Calculated properties

Task: estimate the GGA-PBEsol result for tetragonal Cs$_{2}$HgF$_{4}$ in I4/mmm, No. 139.
Answer: lattice parameter a 4.650 Å, lattice parameter c 14.30 Å, crystallographic density D$_{x}$ 5.825 g/cm3 and mean distance to the closest neighbouring atom 2.447 Å
As measured, it has a = 4.625 Å (single crystal, single-crystal diffraction).

Task: estimate the PBE+U result for monoclinic CdCrGeO$_{5}$ in C2/c, No. 15.
Answer: E$_{form}$ -1.91 eV/atom

Task: estimate the GGA-PBE result for Cu6AuSn in P4/mmm.
Answer: average DOS within approximately ±0.2 eV of the Fermi level 0.328 states/eV per atom

Q: What does PET-OMat-S (machine-learned potential) give for ferberite (FeWO4) in P2/c (+0.8% uniaxial strain along [001])?
A: The volume is 11.9 A^3/atom.
In experiments on unstrained FeWO4 (P2/c), the volume is 11.26 Å³/atom (diffraction).

Task: estimate the GGA-PBEsol result for monoclinic LaYTi$_{2}$O$_{6}$ in Pm, No. 6 (lattice fixed to that of LaYSc$_{2}$O$_{6}$).
Answer: average DOS within approximately ±0.2 eV of the Fermi level 0.391 states/eV per atom, spin polarization around the Fermi energy 96.49 % and largest local magnetic moment (spin contribution) 0.793 μB

Q: What does GGA-PBEsol give for orthorhombic ordered Hf$_{0.75}$Zr$_{0.25}$O$_{2}$ in Amm2, No. 38 (lattice fixed to that of Hf$_{3}$TiO$_{8}$)?
A: The mean distance to the closest neighbouring atom is 2.050 Å and the ⟨d$_{NN}$⟩ (Zr site, 4-fold coordination) is 2.062 Å.

Q: What does LAK give for monoclinic ordered InGa$_{0.5}$Al$_{0.5}$O$_{3}$ in Cm, No. 8?
A: The theoretical E$_{gap}$ is 2.75 eV.

Q: What does r²SCAN give for trigonal ordered Sn$_{0.125}$Si$_{0.875}$C in P3m1, No. 156 (biaxially strained by +1.2% in the (0001) plane)?
A: The CBM effective mass is 0.39 m0.

Q: What does optB88-vdW give for monoclinic HfPtS$_{4}$ in P2/m, No. 10?
A: The lowest zone-center optical phonon frequency (negative if imaginary) is -72.81 cm⁻¹.

Task: estimate the GGA-PBEsol result for tetragonal LuPt$_{4}$P$_{2}$ in P4$_{2}$/mnm, No. 136 (lattice fixed to that of LuNi$_{4}$P$_{2}$).
Answer: mean distance to the closest neighbouring atom 2.225 Å and ⟨d$_{NN}$⟩ (Pt site, 9-fold coordination) 2.480 Å

Q: What does optB88-vdW give for CuI in P4/nmm?
A: The volume is 26.9 A^3/atom.
In experiments on CuI (F-43m), the volume is 29.08 Å³/atom (diffraction).

Q: What does PBE0@PBE give for rocksalt GaN in Fm-3m, No. 225?
A: The theoretical E$_{gap}$ is 2.40 eV.
As measured, GaN (adamantine) has a band gap of 3.4 eV (300 K).

Task: estimate the HSE06 result for IrZrSr3O7 in No. 107.
Answer: theoretical E$_{gap}$ 0.00 eV

Q: What does r²SCAN give for monoclinic Fe$_{3}$Ni$_{3}$C$_{2}$ in C2, No. 5 (-4.5% uniaxial strain parallel to [001])?
A: The net magnetization is 0.95 μB per atom.

Task: estimate the GGA-PBE result for Zr2PdPtGeSi in Pmm2.
Answer: hole eff. mass (directional harmonic avg.) 0.488 m0

Task: estimate the rev-vdW-DF2 result for trigonal GeSi$_{5}$C$_{5}$Sn in P3m1, No. 156 (biaxially strained by -1.2% in the (0001) plane).
Answer: average DOS within approximately ±0.4 eV of the Fermi level 0.149 states/eV per atom, energy relative to the unstrained structure 5.440 meV atom⁻¹ and average in-plane stress (tensile positive) -5.626 GPa

Q: What does PET-MAD-S 1.6 (machine-learned potential) give for hcp Li (-2% uniaxial strain parallel to [11-20])?
A: The lowest zone-center optical phonon frequency (negative if imaginary) is 142.2 cm⁻¹.

Task: estimate the MACE-MPA-0+D3(BJ) (machine-learned potential) result for trigonal Se in P3121 (-1% uniaxial strain along [11-20]).
Answer: energy relative to the unstrained structure 0.114 meV atom⁻¹ and axial stress under uniaxial loading (tensile positive) -0.128 GPa

Task: estimate the SevenNet-0 (machine-learned potential) result for tetragonal YPt$_{2}$CdP in P4/nmm, No. 129 (remark: doubtful: it relaxed to a cell whose proportions differ from the given one's by over 8%).
Answer: volume 20.0 A^3/atom

Q: What does MACE-MPA-0 (machine-learned potential) give for tetragonal Mg$_{2}$Ni in I4/mcm, No. 140 (pressure: 20 GPa)?
A: The relative enthalpy ΔH vs. the P6222 polymorph is 5.51 meV atom⁻¹.

Task: estimate the LDA result for tetragonal TiTaCo$_{6}$ in P4/mmm, No. 123.
Answer: net magnetization 0.00 μB per atom

Q: What does r²SCAN+D3(BJ) give for rhombohedral TlAlNP in R3m, No. 160 (pressure: 3 GPa) (remark: doubtful)?
A: The mean carrier speed at the Fermi energy is 8.877 10⁵ m/s.

Task: estimate the PBE+U result for cubic KRbVF$_{6}$ in F-43m, No. 216.
Answer: theoretical E$_{gap}$ 0.00 eV

Q: What does LDA give for trigonal ordered Ta$_{0.75}$Nb$_{0.25}$S$_{1.75}$Se$_{0.25}$ in P3m1, No. 156 (biaxially strained by +3% in the (0001) plane) (remark: doubtful)?
A: The average DOS within approximately ±0.4 eV of the Fermi level is 0.688 states/eV per atom.

Q: What does GGA-PBE give for Ta3CoPt2Al3 in P-62c?
A: The net magnetization is 0.00 μB per atom.

Task: estimate the GGA-PBE result for orthorhombic NbVO$_{4}$ in Cmmm, No. 65.
Answer: net magnetization 0.32 μB per atom

Task: estimate the GGA-PBEsol result for rhombohedral FeNi in R-3m, No. 166.
Answer: crystallographic density D$_{x}$ 8.822 g/cm3, mean distance to the closest neighbouring atom 2.473 Å, lattice parameter a 2.473 Å, lattice parameter c 12.21 Å and ⟨d$_{NN}$⟩ (Fe site, 12-fold coordination) 2.480 Å
Experiment gives FeNi (tetrataenite, P4/mmm) a density of 8.275 g/cm³ (calculated from cell).

Q: What does GGA-PBE give for hcp Al in P6$_{3}$/mmc, No. 194?
A: The crystallographic density D$_{x}$ is 2.694 g/cm3, the mean distance to the closest neighbouring atom is 2.857 Å, the lattice parameter a is 2.857 Å, the lattice parameter c is 4.707 Å and the ⟨d$_{NN}$⟩ (Al site, 12-fold coordination) is 2.865 Å.
When Al (Fm-3m) is measured, the density is 2707 kg/m³, or 2.707 g/cm³ (293 K).

Q: What does GGA-PBE give for tetragonal AuGaTe$_{2}$ in P4/nmm, No. 129 (biaxially strained by -1.5% in the (001) plane) (remark: doubtful)?
A: The energy relative to the unstrained structure is 4.862 meV atom⁻¹.

Task: estimate the Stillinger-Weber (force field) result for rhombohedral ordered Zn$_{0.5}$Hg$_{0.5}$S$_{0.5}$Se$_{0.5}$ in R3m, No. 160.
Answer: lowest zone-center optical phonon frequency (negative if imaginary) 68.91 cm⁻¹

Task: estimate the GGA-PBE result for trigonal Ag$_{2}$CuSn in P3m1, No. 156 (remark: doubtful).
Answer: mean carrier speed at the Fermi energy 9.663 10⁵ m/s

Q: What does r²SCAN give for tetragonal In$_{2}$AlP$_{3}$ in I-4m2, No. 119 (lattice fixed to that of In$_{2}$AlAs$_{3}$)?
A: The mean distance to the closest neighbouring atom is 2.556 Å and the ⟨d$_{NN}$⟩ (P site, 4-fold coordination) is 2.582 Å.